Simulation summary

Calculations on rhombohedral silver chromium telluride AgCrTe2 [R-3m, no. 166] with r²SCAN+rVV10 yield a formation energy from the elements of -0.22 eV per atom.

With r2SCAN, we obtain for Ag3Sn [Imm2] a formation energy from the elements of 0.06 eV per atom. Measurements on Ag3Sn (Pmmn) find a formation enthalpy of -18.76 kJ/mol (298.15 K, solid-state EMF at 327-427 K).